Ba-Mg-Pb compound BaMg$_2$Pb$_2$ (P4/nmm), (100)-oriented surface, 7.4 Å thin film by DFT (PBEsol) -> work function φ 3.63 eV
sodium indium telluride NaInTe$_2$ (I4/mcm), (101)-oriented surface, 5.4 Å thin film by PBEsol+D3(BJ) (remark: doubtful: it includes the strain energy of another functional's geometry) -> E$_{surf}$ 0.51 J/m²
hafnium zirconium nitride HfZr$_2$N$_3$ (Pmmn) by DFT (PBE) -> density of electronic states g(E) within roughly 0.4 eV on either side of the Fermi level 0.321 states/eV per atom
Fe$_2$SeO$_6$ (P4$_2$/mnm) by DFT (PBEsol) (remark: not the ground state) -> theoretical density 5.714 g cm⁻³, average distance from each atom to its closest neighbor 1.868 Å, lattice parameter a 4.363 Å, lattice parameter c 8.751 Å, average distance between Se and its 6 nearest neighbours 1.933 Å
Ga2Al3P3As2 (Imm2), neutral Ga-on-As antisite, 30-atom cell by DFT (PBEsol) (remark: doubtful: the moment doesn't fit the electron count, so bands are partly filled on this k-mesh) -> total spin moment m$_s$ of the cell 1.293 Bohr magnetons, highest spin magnetic moment among all atomic sites 0.158 Bohr magnetons
Ga3AsP2 (Cmc21) by DFT (PBEsol) -> lattice parameter a 11.64 Å, lattice constant b 6.724 Å, lattice parameter c 6.398 Å, theoretical density 4.589 g cm⁻³, average distance from each atom to its closest neighbor 2.367 Å, minimum interatomic distance 2.352 Å
lanthanum iridium silicide LaIrSi$_3$ (I4mm) by DFT (LDA) -> density of electronic states g(E) within roughly 0.4 eV on either side of the Fermi level 0.318 states/eV per atom
Ge$_4$InBiSb$_2$Te$_{10}$ (Pm) by DFT (PBE) (remark: doubtful: the gap is so narrow that the bands may be crossed or inverted) -> theoretical band gap 0.11 eV
rutile (titanium(IV) oxide), (001)-oriented surface, 7.4 Å thin film by DFT (PBEsol) -> ionization energy 5.70 eV; vs experimental value: ionisation energy 7.36 eV (single crystal, (001) face, photoelectron spectroscopy)
titanium palladium silicide TiPdSi$_2$ (Pmc2$_1$) by optB88-vdW -> density of electronic states g(E) within roughly 0.2 eV on either side of the Fermi level 0.417 states/eV per atom
scandium indium gallium oxide Sc$_2$InGaO$_6$ (R3) by DFT (PBEsol) -> theoretical density 5.441 g cm⁻³, average distance from each atom to its closest neighbor 2.016 Å, lattice parameter a 5.293 Å, lattice parameter c 13.98 Å, average distance between In and its 6 nearest neighbours 2.187 Å, average distance between Ga and its 6 nearest neighbours 2.025 Å
W2Mo2GeSi7 (Pm), neutral Si vacancy (site 1 of 7), 24-atom cell by DFT (PBEsol) -> mean outward relaxation of the nearest neighbours around the defect -0.026 Å, largest atomic shift in the host crystal 0.145 Å